| crystal | space group | system | observed | theory | V/N [Å3/atom] |
|---|---|---|---|---|---|
| hexagonal diamond silicon | P6_3/mmc, #194 | (10-10) in-plane biaxial strain of -3% | unstrained Si (Fd-3m): volume 20.02 Å³/atom (diffraction) | WC | 19.5 |